DFT results

Task: estimate the DFT-r2SCAN result for NiZn3 (I4/mmm).
Answer: net magnetization 0.0 Bohr magnetons per atom

Task: estimate the DFT-r2SCAN result for the (11-20) rhombohedral Mg₄CdTe₅ surface (R3m).
Answer: surface energy 0.4 J/m²

Experiment gives ScVO4 (I41/amd) a highest zone-centre phonon of 914.2 cm⁻¹ (powder, Raman).
Q: What does DFT-r2SCAN give for zircon ScVO₄?
A: The wavenumber of the strongest IR band is 788 cm^-1, the IR intensity of the strongest mode is 3379 km/mol per formula unit, the ΣI_IR/V (all modes) is 105.41 km/mol per Å³, the IR intensity ratio I_max/ΣI is 46 % and the maximum phonon frequency ω_max at the Gamma point (no NAC) is 938 cm^-1.

Task: estimate the DFT-PBEsol result for orthorhombic Sc₅Ge₂Te₂ (Cmce).
Answer: atomic volume 21 Å3/atom

Q: What does Boltzmann equation in r2SCAN+U give for NiTi2O5 (C2/c)?
A: The coherence fraction κC/κL at 300 K (r2SCAN+U, BTE) is 7.92 % and the r2SCAN+U BTE mode-averaged phonon linewidth normalized by frequency at 300 K is 2.33 %.

Task: estimate the DFT-r2SCAN result for the (110) tetragonal Cd₃BeTe₄ surface (I-42m).
Answer: surface energy 0.3 J/m²

Q: What does r2SCAN with independent particles and HSE06's gap, at long wavelengths give for Zn2Ti3O8 (P63mc) (gap: HSE06, wavelength: 450, thickness: 500)?
A: The static refractive index in the independent-particle approximation is 2.192 and the Δn(ω→0) in the IPA is 0.198.

Q: What does revTPSS give for SrAg (Cmcm)?
A: The net magnetization is 0.0 Bohr magnetons per atom.

Q: What does DFT-r2SCAN give for the (311) spinel AgIn₅S₈ surface?
A: The surface energy is 0.5 J/m².

Task: estimate the DFT-HSE06 result for Cd₃Al₂Ge₃O₁₂ garnet.
Answer: calculated direct band gap 4.25 eV and calculated fundamental gap including spin–orbit effects 4.17 eV

Task: estimate the DFT-r2SCAN result for tetragonal Cs₃Ta(O₂)₄ (I-42m).
Answer: ρ 5.13 g/cm3, decomposition energy (negative if stable) 102 meV atom⁻¹ and cohesive energy Ec 4.30 eV atom⁻¹

Q: What does DFT-r2SCAN give for orthorhombic Cu₂PSe₃ (Imm2)?
A: The root-mean-square band velocity at EF is 4.77 10⁵ m/s, the intraband plasma frequency for a-axis polarisation is 4.80 eV, the ωp (E ∥ b) is 0.95 eV and the plasma frequency ωp along c is 0.91 eV.

Task: estimate the DFT-r2SCAN result for trigonal MgZnSeS (P3m1).
Answer: largest eigenvalue of κ_lat (r2SCAN, phonon BTE, T = 300 K) 18.91 W m⁻¹ K⁻¹ and lattice thermal conductivity enhancement on isotopic purification at 300 K (r2SCAN) 5.0 %

Q: What does r2SCAN+rVV10 give for the (01-15) surface of Ge2Te3 (R-3m)?
A: The E_vac − EF is 5.2 eV.

Task: estimate the DFT-HSE06 result for orthorhombic HgZn₃Se₄ (Pmn2₁).
Answer: calculated direct band gap 1.60 eV, ρ 6.01 g/cm3 and decomposition energy (negative if stable) 10 meV atom⁻¹

Q: What does r2SCAN+D4 give for YTe5 (Cmcm)?
A: The modulus of rigidity is 7 GPa and the modulus of elasticity in tension is 20 GPa.

Task: estimate the DFT-r2SCAN result for hexagonal ZrMn₆Si₆ (P6/mmm).
Answer: atomic volume 13 Å3/atom

Q: What does r2SCAN, Reuss's bound at 300 K give for Zr4SnSi3 (P21/m)?
A: The r2SCAN Reuss-averaged bulk modulus at 300 K is 128.1 GPa.

Task: estimate the DFT-r2SCAN result for Be2GeSiP4 (I-4).
Answer: κph,a (300 K, r2SCAN BTE) 77.70 W m⁻¹ K⁻¹, r2SCAN lattice thermal conductivity κL in the b direction at 300 K from the phonon Boltzmann equation 77.70 W m⁻¹ K⁻¹, c-axis phonon thermal conductivity κph at T = 300 K (Boltzmann transport equation, r²SCAN meta-GGA) 72.40 W m⁻¹ K⁻¹, phonon MFP at 50% of cumulative κL at 300 K from the Boltzmann transport equation with r2SCAN 614.0 nm, average LTC at 300 K excluding isotope scattering, from r2SCAN Boltzmann transport calculations 85.16 W m⁻¹ K⁻¹ and four-phonon scattering fraction for heat-carrying modes at 300 K from the Boltzmann transport equation with r2SCAN 4.3 %

Task: estimate the r2SCAN+rVV10 result for orthorhombic La₃InTe₆ (Cmc2₁).
Answer: modulus of rigidity 18 GPa and modulus of elasticity in tension 46 GPa

Task: estimate the DFT-r2SCAN result for orthorhombic Na₂CuP (Cmcm).
Answer: κph,a (300 K, r2SCAN BTE) 2.76 W m⁻¹ K⁻¹, r2SCAN lattice thermal conductivity κL in the b direction at 300 K from the phonon Boltzmann equation 2.47 W m⁻¹ K⁻¹, c-axis phonon thermal conductivity κph at T = 300 K (Boltzmann transport equation, r²SCAN meta-GGA) 3.93 W m⁻¹ K⁻¹, phonon MFP at 50% of cumulative κL at 300 K from the Boltzmann transport equation with r2SCAN 11.0 nm, average LTC at 300 K excluding isotope scattering, from r2SCAN Boltzmann transport calculations 3.07 W m⁻¹ K⁻¹ and four-phonon scattering fraction for heat-carrying modes at 300 K from the Boltzmann transport equation with r2SCAN 11.6 %

Task: estimate the r2SCAN+rVV10 result for the (11-1) monoclinic Au₂S₃ surface (C2).
Answer: surface energy 0.2 J/m²

Q: What does r2SCAN+rVV10 give for CoIn4 (Im-3m)?
A: The formation energy is 0.0 eV atom⁻¹.

Q: What does DFT-HSE06 give for NaTaN2 (Cm)?
A: The net magnetization is 0.0 Bohr magnetons per atom.

When La6WO12 (phase not stated) is measured, the formation enthalpy is -6412 kJ/mol, or -3.4977 eV/atom.
Q: What does DFT-r2SCAN give for rhombohedral La₆WO₁₂ (R-3)?
A: The formation energy is -3.5 eV atom⁻¹.

Measurements on MgCN2 (R-3m) find a formation enthalpy of -60.3 kcal/mol (298 K).
Q: What does HSE06+D3 give for MgCN2 (R-3m)?
A: The formation energy is -0.7 eV atom⁻¹.

Q: What does r2SCAN, with independent particles give for Fe8N (I4/mmm)?
A: The extinction coefficient κ of the film at a wavelength of 248 nm is 2.38 and the index of refraction of the film at 248 nm is 1.46.

Q: What does DFT-HSE06 give for rhombohedral MoF₃ (R-3c)?
A: The HSE06 birefringence at 193 nm is 0.020 and the index of refraction at λ = 193 nm (HSE06) is 1.71.

Q: What does DFT-r2SCAN give for the (131) orthorhombic LaAg₄Si₂ surface (Cmmm)?
A: The E_vac − EF is 4.1 eV.

Task: estimate the DFT-r2SCAN result for hexagonal TbNi₃CuB (P6/mmm) (remark: 4f moments left out).
Answer: net magnetization 0.0 Bohr magnetons per atom

Q: What does G₀W₀@r2SCAN give for HfTa2Te6 (C2/m)?
A: The band narrowing at EF from r2SCAN to G0W0 is -3 %, the r2SCAN+G0W0 occupied QP bandwidth is 6.11 eV and the Z(EF) from r2SCAN-based G0W0 is 0.678.

Task: estimate the r2SCANh result for rhombohedral LaGaTe₂ (R-3m).
Answer: electronic part of the relative permittivity (εel) 9.36, frequency of the softest optical mode at the Brillouin-zone center 51 cm^-1 and highest zone-centre phonon wavenumber with the longitudinal-optical (LO) correction 158 cm^-1